When a cadmium substitutional (site 1 of 2) in rhombohedral Zn (zinc metal) (space group R-3m) (8.33% Cd doping) is calculated with DFT-PBEsol (remark: doubtful: the result may owe much to the strain of another method's geometry), the mean density of states in a window of roughly ±0.4 eV centred on E_F is 0.207 states/eV per atom.

When a neutral hafnium monovacancy in cubic Hf4Ru7Si6 (space group Im-3m) (34-atom simulation cell) is calculated with WC, the mean density of states in a window of roughly ±0.4 eV centred on E_F is 0.719 states/eV per atom.

When Pd substituting for Cu (6-fold site) in ScCu5 (space group P6/mmm) (6.67% Pd) is calculated with r2SCAN+D3(BJ)-ATM, the mean density of states in a window of roughly ±0.4 eV centred on E_F is 0.507 states/eV per atom.

We ran DFT-PBEsol on SrNi4In2 (space group I4/mcm) and found that its mean density of states in a window of roughly ±0.4 eV centred on E_F is 0.899 states/eV per atom.

We ran DFT-r2SCAN on tin replacing palladium in B2 MnPd (1 of 16 replaced) (remark: not the ground state) and found that its mean density of states in a window of roughly ±0.4 eV centred on E_F is 0.415 states/eV per atom, its electron spin polarization in an energy window around E_F is -27.74 %, its total magnetization of the cell is 72.4 μB and its maximum local spin moment is 4.266 μB.

When a neutral gold monovacancy (next to 8 Au, 1 Ba and 5 Pd) in monoclinic BaPd5Au7 (space group C2) (26-atom simulation cell) is calculated with DFT-HSE06, the mean density of states in a window of roughly ±0.4 eV centred on E_F is 0.330 states/eV per atom.

We ran DFT-PBEsol on AgCu2AuSn2 (space group C2/c) and found that its mean density of states in a window of roughly ±0.4 eV centred on E_F is 0.335 states/eV per atom.

When orthorhombic Rh2Si (space group Pnma) is calculated with AM05, the mean density of states in a window of roughly ±0.4 eV centred on E_F is 0.677 states/eV per atom.

We ran r2SCAN+SOC on trigonal MgY2Rh3 (space group P-3m1) and found that its mean density of states in a window of roughly ±0.4 eV centred on E_F is 0.337 states/eV per atom.

We ran DFT-HSE06 on ruthenium replacing vanadium in trigonal CV2 (space group P-3m1) (1 of 18 replaced) (remark: doubtful: the average over energy may be far from the value at the Fermi level itself, and can even change the other way) and found that its mean density of states in a window of roughly ±0.4 eV centred on E_F is 0.394 states/eV per atom.

When titanium replacing niobium in cubic Nb3Mo5 (space group Im-3m) (1 of 12 replaced) is calculated with DFT-r2SCAN, the mean density of states in a window of roughly ±0.4 eV centred on E_F is 0.580 states/eV per atom.

We ran MS-PBEl on Ni substituting for Mo in TaMoN (space group P4/nmm) (1 in 8) and found that its mean density of states in a window of roughly ±0.4 eV centred on E_F is 0.408 states/eV per atom.

We ran DFT (LDA) on arsenic replacing phosphorus (next to 4 In) in monoclinic In2AlN2P (space group Pm) (1 of 4 replaced) and found that its mean density of states in a window of roughly ±0.4 eV centred on E_F is 0.074 states/eV per atom.

We ran DFT-HSE06 on a neutral cobalt monovacancy in monoclinic ScMnCo2C (space group P2/m) (30-atom simulation cell) and found that its mean density of states in a window of roughly ±0.4 eV centred on E_F is 0.212 states/eV per atom, its electron spin polarization in an energy window around E_F is 42.54 %, its total magnetization of the cell is 33.17 μB and its maximum local spin moment is 3.170 μB.

We ran r2SCAN+rVV10 on a neutral Al-on-Pd antisite in Ca3Pd4Al4 (space group I-42m) (33-atom cell) and found that its mean density of states in a window of roughly ±0.4 eV centred on E_F is 0.413 states/eV per atom.

When calcium replacing tantalum (site 2 of 2) in 6R-tantalum(IV) selenide (space group R3m) (1 of 8 replaced) is calculated with optPBE-vdW, the mean density of states in a window of roughly ±0.4 eV centred on E_F is 0.508 states/eV per atom.

We ran r2SCAN-L on HgCr2Se4 (space group I41/amd) and found that its mean density of states in a window of roughly ±0.4 eV centred on E_F is 0.133 states/eV per atom, its electron spin polarization in an energy window around E_F is 65.21 % and its maximum local spin moment is 3.023 μB. In experiments on HgCr2Se4 (Fd-3m), the ordered moment is 3 μB (for Cr, 2 K, saturation magnetization per Cr ion).

We ran N12 on trigonal Sn3Si11C2 (space group P3m1) and found that its mean density of states in a window of roughly ±0.4 eV centred on E_F is 0.124 states/eV per atom.

When a neutral Ru vacancy in SrRuZnP (space group P4/nmm) (32-atom cell) is calculated with DFT-PBEsol, the mean density of states in a window of roughly ±0.4 eV centred on E_F is 0.458 states/eV per atom.

When tin replacing indium (6-fold site) in orthorhombic InSe (indium(II) selenide) (space group Pmmn) (1 of 12 replaced) is calculated with DFT-PBEsol, the mean density of states in a window of roughly ±0.4 eV centred on E_F is 0.173 states/eV per atom.

When orthorhombic SiC (carborundum) (space group Imm2) is calculated with DFT-PBEsol, the mean density of states in a window of roughly ±0.4 eV centred on E_F is 0.210 states/eV per atom.

When a neutral Ag-on-Pt antisite (next to 5 Ag and 7 Pt) in Pt7Ag5 (space group P2/m) (24-atom cell) is calculated with DFT-PBEsol, the mean density of states in a window of roughly ±0.4 eV centred on E_F is 0.781 states/eV per atom.

We ran DFT-r2SCAN on a neutral antimony-on-gold antisite in hexagonal Au2Ga2Sb (space group P63/mmc) (30-atom simulation cell) and found that its mean density of states in a window of roughly ±0.4 eV centred on E_F is 0.332 states/eV per atom.

When manganese replacing magnesium (next to 4 In and 8 Mg) in tetragonal Mg6InAl (space group P4/mmm) (1 of 24 replaced) is calculated with DFT-HSE06, the mean density of states in a window of roughly ±0.4 eV centred on E_F is 0.371 states/eV per atom, the electron spin polarization in an energy window around E_F is -3.05 % and the maximum local spin moment is 4.577 μB.